First-principles data

With PET-MAD-S 1.6 (machine-learned potential), we obtain for the neutral Al_Ti defect (site 3 of 3) in Al₈WTi₃ (#38) (36-atom cell, chemical potentials of the pure elements) an E_f of 1.48 eV. With GGA-PBE, we obtain for the neutral v_Al defect (site 3 of 3) in Al₅GaN₆ (#146) (supercell size: 48 atoms) an average nearest-neighbor outward relaxation at the defect site of 0.199 Å and a largest atomic shift in the host crystal of 0.234 Å. With GGA-PBEsol, we obtain for the neutral Al_In defect (site 1 of 3) in Al₂In₃P₃As₂ (#8) (30-atom cell, chemical potentials of the pure elements) an E_f of -0.66 eV. With vdW-DF, we obtain for a neutral Mg vacancy in half-Heusler MgPtSb (F-43m) (24-atom cell, from the pure elements) (remark: doubtful: it includes the strain energy of another functional's geometry) an E_f of 2.09 eV. With GGA-PBE, we obtain for Cs4BiNbBr4Cl8 (C2/m) an average Br nearest-neighbor distance of 2.722 Å and an average Cl nearest-neighbor distance of 2.556 Å. Calculations on Cd3Zn2S2Se3 (Cm) with Stillinger-Weber (force field) yield a lowest q = 0 optical phonon frequency ν_opt (minus sign if imaginary) of 67.00 cm-1. Calculations on the (100) face of Sn₈CuAu (#21) (10.0 Å thick film) with revPBE yield a density of states within about 0.2 eV of the Fermi energy of 0.459 states/eV per atom. With LDA, we obtain for a two-dimensional (2D) nanosheet of HfWSe₄ (#8) (1 monolayer) (remark: doubtful: it includes the strain energy of another functional's geometry) a ΔH_f of -0.73 eV atom⁻¹. Calculations on a neutral N vacancy in MnFe7N2 (P4/mmm) (40-atom cell) with GGA-PBE yield a density of states within about 0.4 eV of the Fermi energy of 1.017 states/eV per atom, a degree of spin polarisation around E_F of -38.94 %, a net magnetic moment of the simulation cell (spin only) of 82.11 Bohr magnetons and a max. atomic spin moment m_s of 3.590 Bohr magnetons. Calculations on NbTi₇N₈ (#12) with GGA-PBEsol yield a density of states within about 0.4 eV of the Fermi energy of 0.399 states/eV per atom. With MACE-MPA-0 (machine-learned potential), we obtain for the (110) face of VGeSi (#22) (6.1 Å thick film) a specific surface energy of 1.57 J/m^2. Calculations on the neutral v_S defect in manganous sulfide (MnS) (#166) (supercell size: 28 atoms) with r²SCAN yield a computed maximum gap around the Fermi energy of 1.145 eV and a computed E_LUMO − E_HOMO of 1.145 eV. With r²SCAN, we obtain for the (101̄0) face of Ga₅InP₃As₃ (#157) (18.1 Å thick film) an E_vac − E_CBM of 3.87 eV. With MACE-MPA-0 (machine-learned potential), we obtain for the (001) face of cobalt monoboride (CoB) (#62) (3.9 Å thick film) a specific surface energy of 2.46 J/m^2. Calculations on the neutral v_Be defect in beryllium selenide (BeSe) (#186) (36-atom supercell at -3% equibiaxial strain parallel to (0001), Se-rich growth conditions) with GGA-PBE (remark: doubtful: it includes the strain energy of another functional's geometry) yield an E_f of 1.47 eV. Calculations on the neutral v_Al defect (6-fold site) in Al₂GaInO₆ (#8) (supercell size: 30 atoms) with LDA yield a net magnetic moment of the simulation cell (spin only) of 3 Bohr magnetons and a max. atomic spin moment m_s of 0.385 Bohr magnetons. With GGA-PBE, we obtain for MoW₂ (#12) an atomic volume of 16.0 Å³ per atom. Calculations on the As_Si defect (next to 1 Ge and 3 Si) in Sn₂Ge₃Si₃ (#156) (16.7% As-doped) with PW91 yield a computed E_LUMO − E_HOMO of 0.000 eV. Calculations on the neutral v_Ge defect (site 3 of 3) in SnGe₃Si₂N₈ (#6) (supercell size: 28 atoms) with r²SCAN (remark: doubtful) yield a max. atomic spin moment m_s of 0.702 Bohr magnetons. Calculations on a two-dimensional (2D) nanosheet of MoNbS₂Se₂ with GGA-PBEsol yield a computed electronic band gap of 0.00 eV. Calculations on the (112̄0) face of WZ aluminium arsenide (6.1 Å thick film) with GGA-PBEsol (remark: doubtful: it includes the strain energy of another functional's geometry) yield a specific surface energy of 0.78 J/m^2. With PBE+D3(BJ), we obtain for Li₅NaS₆ (#38) (remark: doubtful: it includes the strain energy of another functional's geometry) a mixing enthalpy with respect to P6̄2m NaS and P6̄2m LiS of 23.24 meV per atom. Calculations on Cl substituting for S (site 1 of 2) in FePS3 (C2/m) (5.56% Cl) with rev-vdW-DF2 yield a lattice parameter a of 5.833 Å, a length of lattice vector b of 10.26 Å, a lattice parameter c of 6.641 Å, an average distance from the dopant site to its nearest neighbor of 2.113 Å and a ΔV_atom/V_atom of 2.606 %. With GGA-PBEsol, we obtain for the (110) surface of InN (F-43m) (8.8 Å film) a specific surface energy of 1.47 J/m^2. Calculations on the neutral v_Pt defect (site 2 of 2) in Pt₂SrBaSb₆ (#5) (supercell size: 30 atoms) with r²SCAN yield a density of states within about 0.4 eV of the Fermi energy of 0.387 states/eV per atom. With PBE+D3(BJ), we obtain for a sheet of TiSnSe4 (P2/m) (2 layers) an average distance from each atom to its closest neighbor of 2.592 Å, a vertical height h between the lowest and highest atoms of 9.191 Å and a mean interlayer distance of 6.007 Å. With LDA, we obtain for the (112̄0) face of AlGaInAs₃ (#156) (10.3 Å thick film) an E_vac − E_CBM of 4.48 eV. With SevenNet-l3i5 (machine-learned potential), we obtain for GaAlNP (P3m1) a K_0 of 109 GPa. With GGA-PBE, we obtain for ZrHfCN (#156) a density of states within about 0.2 eV of the Fermi energy of 0.308 states/eV per atom and an average band velocity magnitude at E_F of 5.193 10⁵ m/s. In the lab, NiS (P63/mmc) shows a band gap of 0.15 eV (hexagonal NiAs-type, low-temperature phase, single crystal, optical reflectivity). With GGA-PBEsol, we obtain for alpha-nickel sulphide a computed electronic band gap of 0.00 eV. Calculations on the (100) face of Al₃P₂As (#44) (3.9 Å thick film) with PBE+D3(BJ) yield an ionisation energy of 6.12 eV. Calculations on S substituting for Se in BiSb3SeTe5 (Cm) (1 in 4) with PBE+D3(BJ) yield an energy of substitution of -0.09 eV.